Computed values

HfZr2Ti3Nb3Pd3 in Cmm2 by DFT-HSE06 => density of states within about 0.4 eV of the Fermi level 0.719 states/eV per atom, energy of mixing from HfTiNbPd and ZrTiNbPd in the P4mm structure 0.048 meV/atom
AlGa2Sb3 in P31m by r2SCAN+D3(BJ) => calculated band gap 0.46 eV
AgCuCdGeSe4 in I-4 by PET-OMat-S (machine-learned potential) => elastic constant C44 25.69 GPa, Poisson's ratio (Hill average) 0.341, longitudinal speed of sound in a polycrystal 3.712 km/s, transverse speed of sound in a polycrystal 1.822 km/s, elastic Debye temperature 206.9 K
LuFrSe2 in R-3m by PET-MAD-S 1.6 (machine-learned potential) => lowest optical phonon at the zone centre (negative if imaginary) 33.35 cm⁻¹
WSSe in P-3m1, -2.4% biaxial strain in (0001), no Poisson relaxation by HSE06+D3(BJ) => calculated band gap 1.39 eV [experiment: WSSe (P3m1): optical gap 1.9 eV (film, 1 layer, 0 K, photoluminescence)]
CsLiOsO4 in I-4 by SCAN+rVV10 => calculated smallest direct gap 1.263 eV
Zn3MgS2Se2 in R3m, +0.5% [0001] uniaxial strain by DFT-HSE06 => calculated smallest direct gap 2.615 eV
KAgPtF6 in P312 by PET-MAD-S 1.6+D3(BJ) (machine-learned potential) => shear modulus (Hill average) 5.44 GPa, Young's modulus (Hill average) 15.14 GPa, elastic constant C11 49.17 GPa, elastic constant C12 43.78 GPa, elastic constant C13 20.42 GPa, elastic constant C33 16.01 GPa
TaMoCuPt in Pmmm by PET-OMAD-S (machine-learned potential) (remark: without LO-TO splitting) => highest zone-center phonon frequency 220 cm⁻¹
MgSnO3 (magnesium metastannate) in P21/m, -1.6% [010] uniaxial strain by DFT-PBEsol => volume 13.1 Å³ per atom
ordered Ge0.75Sn0.25 in P-4m2 by PET-OMAD-S (machine-learned potential) => volume 25.6 Å³ per atom
thortveitite-type In2Ge2O7 in C2/m by vdW-DF-cx => volume 13.4 Å³ per atom [experiment: volume 12.54 Å³/atom (diffraction)]
Al4Te4BrClI2 in P1 by rVV10 => mean distance from Br to its nearest neighbour 2.302 Å
LuRu2GeSi in Fmm2 by AM05 => volume 16.5 Å³ per atom
BiInO4 in Cmmm, +1.5% biaxial strain in (001), no Poisson relaxation by DFT (LDA) => energy relative to the unstrained cell 5.278 meV/atom, mean in-plane stress, positive in tension 4.598 GPa
Cs2K3LiF6 in C2 by PET-MAD-S 1.6 (machine-learned potential) (remark: without LO-TO splitting) => highest zone-center phonon frequency 394 cm⁻¹